[PET-OMat-S (machine-learned potential)] Pt2Ga (P-62m): volume = 15.3 Å³/atom [measured: Pt2Ga (Pmma): volume = 14.67 Å³/atom (diffraction)]